rhombohedral KNbO$_3$ in R3m, rhombohedral by PBE => unit-cell parameter a 5.735 Å, c lattice constant 7.059 Å
GaN, (110)-oriented film, about 8 Å thick, with Al for the outermost Ga by HSE06@PBE => ionization potential (IP) 6.2 eV
CuScAsCl in R3m by LDA => calculated bandgap energy 0.0 eV
orthorhombic Ga$_2$Al$_3$P$_2$As$_3$(1 0 0) slab in Imm2, orthorhombic, 6.0 Å film by PBE => CBM depth below vacuum 4.9 eV
trigonal Sn$_2$Pb$_3$Si$_3$ in P3m1, trigonal by r²SCAN+D3(BJ) => DOS near E$_F$ (about ±0.4 eV) 0.127 states/eV per atom
monoclinic Sb$_4$Se$_3$Te$_3$(0 1 0) slab in C2/m, monoclinic, 6.2 Å film by PBEsol+D3 (remark: doubtful: it includes the strain energy of another functional's geometry) => γ$_{surf}$ 0.7 J/m²
NiAs-type ScTe in P6$_3$/mmc, hexagonal, under +1% of biaxial strain in the (0001) plane by PBEsol => unit-cell parameter a 4.083 Å, c lattice constant 6.861 Å; vs expt.: unstrained ScTe (NiAs type, P63/mmc): a = 4.13, c = 6.749 Å
rhombohedral Bi$_2$Te$_3$ in R-3m, rhombohedral, atomically thin sheet, 3 layers by HSE06@PBE => calculated bandgap energy 0.7 eV; vs expt.: Bi2Te3 (R-3m): band gap = 0.1 eV (film, 2 layers, Scanning tunnelling spectroscopy)
cubic SiGe$_7$ in P-43m, cubic, neutral H interstitial defect (H$_\text{i}$), 32-atom cell by LAK => calculated largest gap near E$_F$ 0.651 eV, calculated highest occupied to lowest unoccupied eigenvalue gap 0.000 eV
SnSe2 in I-42d, (110) surface, 8.2 Å film by HSE06@PBE => CBM depth below vacuum 4.5 eV; vs expt.: SnSe2 (P-3m1): electron affinity = 5.18 eV (n-type)
Fe$_3$Sn, (0001)-oriented film, about 8 Å thick, with Re for the outermost Sn by PBE (remark: doubtful) => E$_{vac}$ − E$_F$ 4.8 eV
orthorhombic Au in Cmcm, orthorhombic, under +0.8% of biaxial strain in the (11-20) plane by WC+SOC (remark: doubtful) => DOS near E$_F$ (about ±0.4 eV) 0.317 states/eV per atom
In2Ga2AlP5 in R3m by revPBE+D3(BJ) => electron effective mass m* 0.12 mₑ
monoclinic Hf$_6$Co$_3$NiSi$_6$ in Cm, monoclinic by r²SCAN+rVV10 => formation energy per atom -0.9 eV/atom
Hg2Mg3Zn3S4Se4 in P1 by mBJ => hole effective mass (harmonic mean over directions) 0.566 mₑ
trigonal CdHg$_2$Se$_3$(11-20) slab in P3m1, trigonal, 6.5 Å film by HSE06 => ionization potential (IP) 5.9 eV
cubic Sn$_3$SiGe$_4$ in P-43m, cubic by PBEsol => volume 27 Å³ per atom
tetragonal ScSi$_2$TaO$_8$ in I-4m2, tetragonal, neutral Ta vacancy defect (Vac$_\text{Ta}$), 48-atom cell by LDA (remark: doubtful) => total spin moment per cell 4.996 μB
monoclinic Al$_2$ScGaN$_4$ in Cm, monoclinic by r2SCAN => static dielectric constant κ 32
HfTiS4 in Pc, (010) surface, 18.6 Å film by r2SCAN => calculated E$_g$^dir 1.004 eV
B4N3P in R-3m, sheet, 5 layers by LDA => cleaving energy 0.2 J/m²
hexagonal WTaTe$_4$ in P-6m2, hexagonal, Nb substituting for W (Nb$_\text{W}$), 1 in 4 by rev-vdW-DF2 (remark: doubtful) => DOS near E$_F$ (about ±0.4 eV) 0.562 states/eV per atom
delafossite LaCuO$_2$(11-20) slab, 9.6 Å film by r2SCAN => γ$_{surf}$ 0.8 J/m²
monoclinic WMoS$_3$Se in Cm, monoclinic, atomically thin sheet, 1 layer by PBE+D3(BJ) (remark: doubtful) => electron effective mass m* 0.48 mₑ
Hf$_2$TiSnS$_8$, atomically thin sheet by vdW-DF-C09 => electron effective mass m* 0.35 mₑ
mohite (Cu$_2$SnS$_3$), (0 1 0) slab, 11.3 Å film by r2SCAN => ionization potential (IP) 4.9 eV; vs expt.: Cu2SnS3 (Cc): ionisation energy = 5.18 eV (powder, photoemission yield spectroscopy)
Cu3SbSe4 in I-42m, Si substituting for Sb, 1 in 4 by PBE => DOS near E$_F$ (about ±0.4 eV) 0.411 states/eV per atom
orthorhombic MgFeF$_4$(1 0 0) slab in Cmmm, orthorhombic, 10.0 Å film by r2SCAN => E$_{vac}$ − E$_F$ 5.1 eV
tetragonal MoWO$_6$ in P4mm, tetragonal, neutral Mo vacancy defect (Vac$_\text{Mo}$), 32-atom cell by PBEsol (remark: doubtful: the moment doesn't fit the electron count, so bands are partly filled on this k-mesh) => calculated largest gap near E$_F$ 0.970 eV, calculated highest occupied to lowest unoccupied eigenvalue gap 0.000 eV
tetragonal BaSrTiSnO$_6$ in I-4, tetragonal by PBE => volume 13 Å³ per atom
Al2PSb in R3m, (11-20) surface, 4.1 Å film by rSCAN => ionization potential (IP) 5.8 eV
monoclinic Li$_2$AgBr$_3$(0 1 0) slab in C2/m, monoclinic, 6.0 Å film by PBE => CBM depth below vacuum 3.3 eV